Calculations on MgSnBr6 [R-3, no. 148] ((0001) plane strained biaxially by +3%) with LDA yield a volume per atom of 27.5 Å^3/atom. Calculations on CrIr2 [C2/m, no. 12] with r²SCAN yield an incompressibility of 273 GPa. Calculations on RbK2F3 [Immm, no. 71] with PET-MAD-S 1.6 (machine-learned potential) yield a volume per atom of 21.0 Å^3/atom. Calculations on Ca2PtAuP2 [P-6m2, no. 187] ((001) plane strained biaxially by +3%) with PBEsol (remark: without LO-TO splitting) yield a maximum zone-center phonon frequency (no LO-TO splitting) of 309 cm-1. Calculations on YSc2InN4 [P4mm, no. 99] ((001) plane strained biaxially by +2.25%) with PBEsol yield a strain energy E_s of 12.47 meV atom⁻¹ and a mean in-plane normal stress in the tension-positive convention of 7.077 GPa. With PBEsol, we obtain for La3Sn [I4/mmm, no. 139] a resistivity ρ at 300 K of 72.4 micro-ohm cm. With HSE06, we obtain for YInGe2O7 [C2] (+2% biaxial strain in the (001) plane, other dimensions held) a calculated smallest valence-to-conduction band gap at the same k-point of 4.450 eV. Calculations on OsPdP [F-43m, no. 216] with HSE06 yield a calculated band gap of 0.00 eV. Calculations on RbKH2Cl4 [I422, no. 97] with HSE06 (remark: doubtful: it includes the strain energy of another functional's geometry) yield a mixing energy relative to KHCl2 and RbHCl2 in the I4/mcm structure of 3.030 meV atom⁻¹. Calculations on RhAg4 [I4/m, no. 87] (uniaxially strained by -1.2% along [001]) with HSE06 yield a DOS near E_F (about ±0.2 eV) of 0.289 states/eV per atom, a strain energy E_s of 0.376 meV atom⁻¹ and a uniaxial tensile stress (negative in compression) of -0.674 GPa. With OFR2, we obtain for TiHfB2 [Amm2, no. 38] a volume per atom of 11.7 Å^3/atom. With LDA, we obtain for Y2TiAlC [P4/mmm] (remark: doubtful: the cell and its end members may not have kept one structure) a mixing energy relative to Y3AlC and Ti3AlC in the Pm-3m structure of 93.82 meV atom⁻¹. Calculations on Cs2O8IBr [I-4m2] (+0.5% biaxial strain in the (001) plane) with HLE16 yield an average ε_∞ of 2.160, a zero-frequency electronic refractive index (directional average) of 1.470 and an optical anisotropy Δn (n_e − n_o) of -0.009. With r²SCAN, we obtain for Mg4SSe2Te [C2/m] (remark: doubtful) a direction-averaged hole mass m_h (harmonic mean) of 0.516 m0. With MACE-MPA-0 (machine-learned potential), we obtain for RbCsNa2SeS [Imm2] an E_f of -1.08 eV per atom. With LDA, we obtain for AgCuZnSnTe4 [I-4, no. 82] a lowest q = 0 optical phonon frequency ν_opt (minus sign if imaginary) of 41.95 cm-1. Calculations on TiCo2Al2 [I4/mmm, no. 139] (at a pressure of 2 GPa) with PBEsol yield a volumetric strain of -1.264 %. Calculations on FeNi3Al4 [P4/mmm, no. 123] with SevenNet-0 (machine-learned potential) yield an E_f of -0.62 eV per atom. With r2SCAN+D3(BJ), we obtain for K2SrOsO6 [Fm-3m] (remark: doubtful) an average ε_∞ of 3.928 and a zero-frequency electronic refractive index (directional average) of 1.982. With PBEsol, we obtain for AgCu2I4 [P-42m] (-2.4% biaxial strain in the (001) plane) a strain energy E_s of 3.409 meV atom⁻¹ and a mean in-plane normal stress in the tension-positive convention of -0.718 GPa. With rigid-ion Morse (force field), we obtain for BaSr2CaO4 [Cmmm, no. 65] ((001) plane strained biaxially by -1.6%) a strain energy E_s of 4.048 meV atom⁻¹ and a mean in-plane normal stress in the tension-positive convention of -2.444 GPa. With PET-OMat-S (machine-learned potential), we obtain for Li3Ga [Fm-3m, no. 225] ((110) plane strained biaxially by -3.6%) a lowest q = 0 optical phonon frequency ν_opt (minus sign if imaginary) of 206.2 cm-1. Calculations on Ni2AgZn [Fm-3m] (at 16 GPa) with r²SCAN yield a DOS near E_F (about ±0.2 eV) of 0.275 states/eV per atom. With r²SCAN, we obtain for CdMgS2 [Pmn2_1, no. 31] (+2.4% axial strain along [001] at fixed cross-section) a nearest-neighbor distance averaged over all atoms of 2.491 Å, a shortest S–neighbor distance in the first coordination shell of 2.466 Å and a longest S–X distance (X = first-shell neighbor) of 2.568 Å. Calculations on BaEu4La [P4/mmm, no. 123] with SevenNet-l3i5 (machine-learned potential) yield a volume per atom of 45.2 Å^3/atom. With r²SCAN, we obtain for CsK2Na2H5 [C2/m, no. 12] a low-frequency dielectric constant of 9.7. Calculations on Ca2AuO2Br [R-3m, no. 166] ((0001) plane strained biaxially by -4.5%) with r2SCAN+D3(BJ) yield a calculated band gap of 3.32 eV. With r²SCAN, we obtain for CsRb2LiF4 [Imm2, no. 44] a CBM effective mass of 0.51 m0. With r²SCAN, we obtain for Fe5Ru [Cmmm] a DOS near E_F (about ±0.2 eV) of 0.859 states/eV per atom, a spin polarisation near the Fermi level of -25.53 % and a largest local magnetic moment (spin contribution) of 2.913 μ_B. With PBEsol, we obtain for RbAuO2 [C2/m, no. 12] (at the lattice parameters of KAuO2) a strong optical absorption onset E_onset at 10 μm⁻¹ of 3.452 eV, a spectral reflectance at 589 nm of 17.22 %, a refractive index at a wavelength of 589 nm of 2.418, an extinction coefficient at 589 nm of 0.031, a refractive index at a wavelength of 193 nm of 1.812 and an extinction coefficient at 193 nm of 0.973. Calculations on TaNbGe [Fmmm] (-2% uniaxial strain along [001]) with PBEsol yield a volume per atom of 16.4 Å^3/atom. Calculations on ilmenite-type calcium metastannate ((0001) plane strained biaxially by +1%) with rigid-ion Morse (force field) yield a volume per atom of 13.5 Å^3/atom. When unstrained CaSnO3 (R-3) is measured, the volume is 13.29 Å³/atom (diffraction).